- ordered Cs0.5K0.5Cl (Cmcm), lattice fixed to that of CsAgCl2: PBE0@PBE theoretical minimum direct energy gap 6.918 eV
- ordered In0.5Sc0.25Al0.25N (Cm): DFT (PBE) theoretical minimum direct energy gap 1.369 eV
- Ga3AlN4 (P-43m), +0.8% biaxial strain in the (001) plane: DFT (PBEsol) theoretical minimum direct energy gap 2.219 eV [experiment: Ga3AlN4 (alloy, P63mc): band gap = 3.95 eV (film, 106 nm, 300 K, spectroscopic ellipsometry)]
- 2H-tungsten(IV) selenide (P6_3/mmc): DFT-LDA theoretical minimum direct energy gap 1.507 eV [experiment: smallest direct gap = 1.69 eV (as the energy of the A exciton, extrapolated to 0 K, by reflectance contrast spectroscopy, on a flake 20 nm thick)]
- MgGeSn2N4 (C2), under +1.5% shear between [001] and [010]: HSE06@PBE theoretical minimum direct energy gap 1.504 eV
- AlSc4InN6 (C2/m): DFT (PBE) theoretical minimum direct energy gap 1.657 eV
- ordered Ba0.5Sr0.5Ti0.5Hf0.5O3 (I-4), +2% equibiaxial strain in (110), other strain components zero: HSE06 hybrid DFT theoretical minimum direct energy gap 3.951 eV
- wurtzite gallium monoarsenide, (0001)-plane biaxial strain: +1.5%: DFT (PBE) theoretical minimum direct energy gap 0.272 eV [experiment: unstrained GaAs (F-43m): band gap = 1.42 eV (300 K, bulk)]
- cubic lead(II) zirconate: HSE03 theoretical minimum direct energy gap 3.295 eV
- W3MoO12 (Pmm2), +1.5% uniaxial strain along [001]: HSE06@PBE theoretical minimum direct energy gap 2.007 eV
- GeSi2N4 (Imma), (001)-plane biaxial strain: -0.8%: GFN1-xTB (tight binding) theoretical minimum direct energy gap 1.323 eV
- ordered GaTe0.25Se0.75 (P3m1), (0001)-plane biaxial strain: +0.5%: GW (G₀W₀@PBE) theoretical minimum direct energy gap 1.044 eV
- AlB5N6 (P-62m), [1-100] axis strained by -4.5%, remaining dimensions unchanged: DFT-LDA theoretical minimum direct energy gap 3.787 eV
- 1T-HfSe2 (P-3m1), +1.5% biaxial strain in the (0001) plane: HSEsol theoretical minimum direct energy gap 1.975 eV [experiment: unstrained HfSe2 (1T, P-3m1): smallest direct gap = 2.02 eV (reflectivity)]
- Ce2TiO6 (P-3m1): DFT (PBE) theoretical minimum direct energy gap 1.284 eV
- K4LiAlF8 (C2/m): HSE06@PBE theoretical minimum direct energy gap 7.883 eV